DFT results

With MACE-MPA-0 (machine-learned potential), we obtain for Nb₃Ta₂C₂N₃ [Amm2, orthorhombic] a VRH shear modulus G of 129.1 GPa, a Hill-averaged Young's modulus of 342.9 GPa, a Poisson's ratio ν_H in the Hill approximation of 0.328, a v_L (polycrystal) of 6.951 km/s, a transverse sound velocity v_t of the polycrystalline aggregate of 3.516 km/s and a Debye temperature Θ_D from the average sound velocity of 523.9 K. Calculations on TiWS₄ [Imma, orthorhombic] (at p = 20 GPa) with GGA-PBEsol yield an average volume per atom of 15 Å^3/atom. With SevenNet-l3i5 (machine-learned potential), we obtain for InScSi₂O₇ [C2, monoclinic] (-1% (010) biaxial strain) an average volume per atom of 12 Å^3/atom. Calculations on TiHfSr₂O₆ [Pmm2, orthorhombic] (-1.5% (001) biaxial strain) with r²SCAN yield a maximum first-shell bond length around strontium of 3.075 angstrom and an out-of-plane strain ε_⊥ for the (001) orientation of 1.315 %. Calculations on stannite-type SnZnAg₂S₄ (strained +5.4% in shear between [110] and [001]) with SevenNet-l3i5+D3(BJ) (machine-learned potential) yield a lowest zone-center optical phonon frequency (negative if imaginary) of 44.01 1/cm. Calculations on MoMnBa₂O₆ [Fm3̄m, cubic] (+4.5% (001) biaxial strain) with rSCAN yield a net magnetization of 0.4 μB/atom. Calculations on Al₂In₃PSb₄ [R3m, rhombohedral] with MACE-MPA-0 (machine-learned potential) yield a C44 of 17.71 GPa. With PET-OMat-S (machine-learned potential), we obtain for In₂SrSi₂ [I4/mmm, tetragonal] a lowest zone-center optical phonon frequency (negative if imaginary) of 63.99 1/cm. Calculations on HfSnO₂S [P4/mmm, tetragonal] (at p = 4 GPa) with HSE06@PBE yield a calculated E_gap of 1.2 eV. With PBE+D3(BJ), we obtain for Sb₄S₄BrI₃ [Pm, monoclinic] an average volume per atom of 28 Å^3/atom. Calculations on t-ZrO₂ (under uniaxial strain of -1.6% in the [100] direction) with GGA-PBEsol yield an average volume per atom of 11 Å^3/atom. As measured, unstrained ZrO2 (P42/nmc) has a volume of 11.13 Å³/atom (diffraction). With PET-OMat-S (machine-learned potential), we obtain for VNb₄N₅ [P6̄m2, hexagonal] a lowest zone-center optical phonon frequency (negative if imaginary) of 104.3 1/cm. Calculations on spinel Fe₂ZnO₄ (FM state) with GGA-PBEsol yield an average volume per atom of 10 Å^3/atom. Experimentally, Fe2ZnO4 (Fd-3m) has a volume of 10.74 Å³/atom (diffraction). With SevenNet-0 (machine-learned potential), we obtain for HfMoN2 [Pmm2] a heat of formation of -1.0 eV atom⁻¹. Calculations on SnWO5 [Cc] (-3% uniaxial strain along [010]) with HSE06@PBE yield a calculated E_gap of 3.4 eV. Calculations on IrPtGe₂ [Pmc2₁, orthorhombic] (-1.6% (001) biaxial strain) with PET-OMat-S (machine-learned potential) yield an average volume per atom of 16 Å^3/atom. Calculations on a sheet of ZrSe₂ with GGA-PBEsol yield an IP of 6.3 eV. Calculations on GeSi7C8 [P3m1] (+0.75% shear strain between [1-100] and [0001]) with GGA-PBE yield a strain-induced change in total energy of 0.287 meV/atom and a shear stress of 1.150 GPa. Calculations on rutile VO₂ (-1.2% (001) biaxial strain) with MACE-MPA-0 (machine-learned potential) (remark: doubtful: it relaxed to a cell whose proportions differ from the given one's by over 8%) yield a strain-induced change in total energy of 2.664 meV/atom and a mean in-plane stress (negative in compression) of -3.541 GPa. Calculations on Ru₃CoSi₈ [Cmmm, orthorhombic] with GGA-PBE yield a calculated E_gap of 0.0 eV. Calculations on ordered Sr₀.₅Ca₀.₅O [P6̄m2, hexagonal] (under uniaxial strain of -1% in the [11̄00] direction) with GGA-PBEsol yield a unit cell dimension a of 3.390 angstrom, a c of 5.988 angstrom, a density of 4.417 g/cm³, a mean nearest-neighbour (NN) spacing of 2.438 angstrom, a shortest Ca nearest-neighbour distance of 2.416 angstrom and a maximum first-shell bond length around calcium of 2.437 angstrom. Calculations on CaSn2ZnSe4 [P4mm] (at 2 GPa) with rev-vdW-DF2 yield an electronic DOS in a window of about ±0.2 eV centered on the Fermi energy of 0.211 states/eV per atom. With MACE-MPA-0 (machine-learned potential), we obtain for Mn2Hg2S3Se [R3m] (remark: not the ground state) a heat of formation of -0.3 eV atom⁻¹. With MACE-MPA-0 (machine-learned potential), we obtain for Ga2AlSbAs2 [P3m1] a VRH shear modulus G of 26.89 GPa, a Hill-averaged Young's modulus of 69.46 GPa, a C11 of 96.44 GPa, a C12 of 35.98 GPa, a C13 of 30.75 GPa and a C33 of 111.9 GPa.